| compound | space group | system | theory | remark | result | experiment |
|---|---|---|---|---|---|---|
| ytterbium diiodide | Pnnm, no. 58 | +3.6% [001]/[100] shear strain | HSE06+BSE | - | reflectance R at λ = 589 nm 14.25 %; refractive index at a wavelength of 589 nm 2.212 | - |
| moly disilicide | Pnma, no. 62 | - | DFT-r2SCAN | - | reflectance R at λ = 589 nm 43.95 %; refractive index at a wavelength of 589 nm 4.751; optical constant k at λ = 589 nm 0.911; refractive index at a wavelength of 193 nm 2.848; optical constant k at λ = 193 nm 3.603 | MoSi2 (I4/mmm): refractive index = 4.752 (in the basal plane) |
| Hf3NbC2Si2 | P3m1, no. 156 | - | revTPSS | - | reflectance R at λ = 589 nm 48.75 %; refractive index at a wavelength of 589 nm 3.407; optical constant k at λ = 589 nm 2.677; refractive index at a wavelength of 193 nm 2.067; optical constant k at λ = 193 nm 2.314 | - |
| Cs3H2F | Cmcm, no. 63 | - | evGW0@r²SCAN | - | reflectance R at λ = 589 nm 4.982 %; refractive index at a wavelength of 589 nm 1.575; optical constant k at λ = 589 nm 0.000; refractive index at a wavelength of 193 nm 1.851; optical constant k at λ = 193 nm 0.262 | - |
| K2PdTe2 | Cmc21, no. 36 | - | DFT-PBEsol | doubtful | reflectance R at λ = 589 nm 31.11 %; optical constant k at λ = 589 nm 1.619 | - |
| InGaAl8As4Bi6 | Pm | on the lattice of InGaAl8As4Sb6 | DFT-PBEsol | - | reflectance R at λ = 589 nm 42.24 %; refractive index at a wavelength of 589 nm 4.385; optical constant k at λ = 589 nm 1.171; refractive index at a wavelength of 193 nm 0.891; optical constant k at λ = 193 nm 2.266 | - |
| In5N3As2 | I4/mmm | - | DFT-r2SCAN | - | reflectance R at λ = 589 nm 41.96 %; refractive index at a wavelength of 589 nm 3.100; optical constant k at λ = 589 nm 2.134; refractive index at a wavelength of 193 nm 1.506; optical constant k at λ = 193 nm 1.858 | - |
| Ag3CuBr8 | R-3m, no. 166 | at a pressure of 2 GPa | DFT-PBEsol | - | reflectance R at λ = 589 nm 29.20 %; refractive index at a wavelength of 589 nm 1.270; optical constant k at λ = 589 nm 1.422; refractive index at a wavelength of 193 nm 2.345; optical constant k at λ = 193 nm 1.088 | - |
| NiBi2O6 | Pnnm, no. 58 | - | DFT-r2SCAN | - | reflectance R at λ = 589 nm 20.49 %; refractive index at a wavelength of 589 nm 2.301; optical constant k at λ = 589 nm 0.824; refractive index at a wavelength of 193 nm 1.571; optical constant k at λ = 193 nm 0.965 | - |
| ScAl4N5 | Immm, no. 71 | ε_biax = -3.6% in the (001) plane, all other strains zero | DFT-HSE06 | - | reflectance R at λ = 589 nm 15.81 %; refractive index at a wavelength of 589 nm 2.320; optical constant k at λ = 589 nm 0.000; refractive index at a wavelength of 193 nm 2.688; optical constant k at λ = 193 nm 0.587 | Al0.8Sc0.2N (wurtzite, P63mc): refractive index = 2.124 (film, at 1550 nm, in the basal plane, prism coupling) |
| BeAu2F4 | I-42m | on the lattice of BeAg2F4 | DFT-r2SCAN | - | reflectance R at λ = 589 nm 11.89 %; refractive index at a wavelength of 589 nm 2.029; optical constant k at λ = 589 nm 0.194; refractive index at a wavelength of 193 nm 1.692; optical constant k at λ = 193 nm 0.466 | - |
| HfCoC2 | P4/nmm, no. 129 | - | DFT-r2SCAN | - | reflectance R at λ = 589 nm 45.98 %; refractive index at a wavelength of 589 nm 3.396; refractive index at a wavelength of 193 nm 1.952 | - |
| PtTl2F6 | P-3m1, no. 164 | [1-100] axis strained uniaxially by -3% | DFT-r2SCAN | - | reflectance R at λ = 589 nm 12.57 %; refractive index at a wavelength of 589 nm 2.098; optical constant k at λ = 589 nm 0.000; refractive index at a wavelength of 193 nm 2.354; optical constant k at λ = 193 nm 0.946 | - |
| TiMoTaC3 | C2/m, no. 12 | - | DFT-r2SCAN | - | reflectance R at λ = 589 nm 42.06 %; refractive index at a wavelength of 589 nm 2.524; optical constant k at λ = 589 nm 2.238; refractive index at a wavelength of 193 nm 2.057; optical constant k at λ = 193 nm 2.402 | - |
| Nb7Si | I4/mmm, no. 139 | - | DFT-PBEsol | - | reflectance R at λ = 589 nm 63.99 %; refractive index at a wavelength of 589 nm 2.806; optical constant k at λ = 589 nm 4.085; refractive index at a wavelength of 193 nm 1.038; optical constant k at λ = 193 nm 2.893 | - |
| rubidium hexafluoroiridate(V) | R-3m, no. 166 | - | DFT-r2SCAN | doubtful: two programs disagree under PBEsol | reflectance R at λ = 589 nm 8.554 %; refractive index at a wavelength of 589 nm 1.827; refractive index at a wavelength of 193 nm 2.017; optical constant k at λ = 193 nm 0.045 | - |